DFT-r2SCAN run on beta-Y2Si2O7 [C2/m] finished: ε(0) = 8.7
HSE06 with spin–orbit coupling run on PdSnS [Pca21] finished: intrinsic c-axis thermopower at 300 K = -412 μV K⁻¹, intrinsic c-axis thermopower at 600 K = -229 μV K⁻¹, intrinsic c-axis thermopower at 900 K = -169 μV K⁻¹
DFT-r2SCAN run on NaBaSc(BO₃)₂ [#148] (remark: without LO-TO splitting) finished: highest optical phonon frequency at Γ = 1258 cm-1
HSE06 with spin–orbit coupling run on Ba3HfTi2O9 [P-3m1], electrons finished: S (300 K, doping 1e+18 cm⁻³) = -594 μV K⁻¹, S (300 K, doping 1e+19 cm⁻³) = -398 μV K⁻¹, S (300 K, doping 1e+20 cm⁻³) = -214 μV K⁻¹, S (300 K, doping 1e+21 cm⁻³) = -83 μV K⁻¹
DFT-r2SCAN run on La₂CuAlS₅ [#36], for T = 600 K finished: median group speed of heat-carrying modes in the direction of best heat conduction = 1.7 km s⁻¹, median heat-carrier lifetime in the most thermally conductive direction = 2.0 ps
DFT-r2SCAN run on La₃Te₂S [#164] finished: SC transition temperature (mu star = 0.10) = 0.82 K, SC transition temperature (mu star = 0.16) = 0.18 K
DFT-r2SCAN run on AgPd2S3 [P-3m1], at 300 K finished: κL along a in a single 100 nm grain = 1.8 W m⁻¹ K⁻¹, phonon thermal conductivity in the b direction inside one 100 nm grain = 1.8 W m⁻¹ K⁻¹, grain-interior phonon thermal conductivity parallel to c at 100 nm grain size = 0.63 W m⁻¹ K⁻¹
r2SCAN with spin–orbit coupling run on HgGeSe [P3m1] (remark: The undoped crystal's own electrons and holes change the coefficient by 10 μV/K or more up to 10¹⁹ per cm³ at 300 K, up to 10²⁰ at 600 K and up to 10²⁰ at 900 K, and the second set's often at heavier doping and lower temperature too. Those values, of which some even have their sign reversed, hang on the gap, and on giving electrons and holes the same relaxation time. r2SCAN usually makes a gap too narrow. HSE06 gives these bands a gap of 0.20 eV) finished: ratio of electrical conductivity to relaxation time at 300 K without doping = 0.50 ×10¹⁸ per Ω m s, ratio of electrical conductivity to relaxation time at 600 K without doping = 3.2 ×10¹⁸ per Ω m s, ratio of electrical conductivity to relaxation time at 900 K without doping = 7.5 ×10¹⁸ per Ω m s
DFT-r2SCAN run on RbGaH₂AsO₄F₃ [#15] (remark: without LO-TO splitting) finished: highest optical phonon frequency at Γ = 3224 cm-1
DFT-r2SCAN run on NaVO2F2 [P21] finished: E_hull = 0.0 meV atom⁻¹, cohesive energy = 5.02 eV per atom, calculated density = 3.15 g/cm3
HSE06 with spin–orbit coupling run on Ca₂PtO₄ [#55], electron carriers finished: S (900 K, doping 1e+18 cm⁻³) = -770 μV K⁻¹, S (900 K, doping 1e+19 cm⁻³) = -572 μV K⁻¹, S (900 K, doping 1e+20 cm⁻³) = -374 μV K⁻¹, S (900 K, doping 1e+21 cm⁻³) = -180 μV K⁻¹
DFT-HSE06 run on SrCuO₂(O₂) [#2] finished: high-frequency dielectric constant = 4.30, index of refraction = 2.07, birefringence = 0.611, reflectance in the transparent region below the gap = 0.122, electronic part of the polarisability (αel) = 9.93 Å³ per formula unit
r2SCAN with spin–orbit coupling run on delafossite CuTaN₂ [#166] (remark: The undoped crystal's own electrons and holes change the coefficient by 10 μV/K or more up to 10¹⁸ per cm³ at 600 K and up to 10¹⁹ at 900 K, and the second set's often at heavier doping and lower temperature too. Those values hang on the gap, and on giving electrons and holes the same relaxation time. r2SCAN usually makes a gap too narrow. HSE06 gives these bands a gap of 1.45 eV) finished: ratio of electrical conductivity to relaxation time at 600 K without doping = 0.010 ×10¹⁸ per Ω m s, ratio of electrical conductivity to relaxation time at 900 K without doping = 0.20 ×10¹⁸ per Ω m s
r2SCAN+U run on CuFeAlO₄ [#4], for T = 600 K finished: frequency at which the normalised accumulated lattice thermal conductivity reaches 50% = 67 cm-1, frequency at which the normalised accumulated lattice thermal conductivity reaches 90% = 138 cm-1
r2SCAN+rVV10 run on Tl2CS3 [C2/c] finished: mean phonon frequency ⟨ω⟩ for Tl atoms = 43 cm-1, mean phonon frequency ⟨ω⟩ for C atoms = 673 cm-1, mean phonon frequency ⟨ω⟩ for S atoms = 229 cm-1
DFT-r2SCAN run on Sr₂WN₃ [#2], for T = 600 K finished: heat-carrier mean free path (median) = 12 nm, v_median of heat-carrying phonons = 2.4 km s⁻¹, median phonon scattering time for heat-carrying modes = 4.2 ps
r2SCAN with spin–orbit coupling run on BaSr₃Sb₂O [#107], p-type carriers (remark: The undoped crystal's own electrons and holes change the coefficient by 10 μV/K or more up to 10¹⁸ per cm³ at 900 K, and the second set's often at heavier doping and lower temperature too. Those values hang on the gap, and on giving electrons and holes the same relaxation time. r2SCAN usually makes a gap too narrow. HSE06 gives these bands a gap of 1.13 eV) finished: S (600 K, doping 1e+18 cm⁻³) = 508 μV K⁻¹, S (600 K, doping 1e+19 cm⁻³) = 312 μV K⁻¹, S (600 K, doping 1e+20 cm⁻³) = 135 μV K⁻¹, S (600 K, doping 1e+21 cm⁻³) = 48 μV K⁻¹
DFT-r2SCAN run on MgP₆N₁₂H₄ [#64] finished: calculated band gap = 4.73 eV
r2SCAN with spin–orbit coupling run on SrSn4Te5 [Immm], electrons (remark: The undoped crystal's own electrons and holes change the coefficient by 10 μV/K or more up to 10¹⁸ per cm³ at 600 K and up to 10¹⁹ at 900 K, and the second set's often at heavier doping and lower temperature too. Those values hang on the gap, and on giving electrons and holes the same relaxation time. r2SCAN usually makes a gap too narrow. HSE06 gives these bands a gap of 0.48 eV) finished: peak thermoelectric power factor per relaxation time at 300 K for a thermopower magnitude of 100 μV/K or more = 13 ×10¹⁰ W/(m K² s), peak thermoelectric power factor per relaxation time at 600 K for a thermopower magnitude of 100 μV/K or more = 54 ×10¹⁰ W/(m K² s)
DFT-r2SCAN run on LaRhSn [#189] finished: unscreened plasma frequency = 2.7 eV, root-mean-square Fermi velocity = 0.25 ×10⁶ m/s, sum of the spin-up and spin-down DOS at the Fermi energy = 1.01 per eV per atom, λep = 0.99, transport e-ph coupling strength (λtr) = 0.89, phonon energy at which the cumulative transport electron-phonon coupling reaches half its total = 11 meV [expt.: electron–phonon coupling constant 0.57 (single crystal, by McMillan's formula, McMillan formula with mu* = 0.15)]
DFT-r2SCAN run on SrGeOSe₂ [#19] finished: Fröhlich coupling constant α for electrons = 1.84, electron polaron binding energy Ep = 45 meV, electron effective mass including polaronic renormalisation = 0.52 m₀, Fröhlich coupling constant α for holes = 3.11, polaron binding energy Ep (holes) = 76 meV, m_pol (holes) = 2.2 m₀
DFT-r2SCAN run on SrRh₂Ge₂ [#139] finished: percentage change in lattice constant a for a volume change of 1% = 0.18, percent change in lattice parameter c per 1% change in volume = 0.64
r2SCAN+rVV10 run on BiS₂ [#4] (remark: without LO-TO splitting) finished: highest optical phonon frequency at Γ = 488 cm-1
r2SCAN with spin–orbit coupling run on ScAl₂F₉ [#164], p-type carriers finished: S (600 K, doping 1e+18 cm⁻³) = 861 μV K⁻¹, S (600 K, doping 1e+19 cm⁻³) = 663 μV K⁻¹, S (600 K, doping 1e+20 cm⁻³) = 464 μV K⁻¹, S (600 K, doping 1e+21 cm⁻³) = 265 μV K⁻¹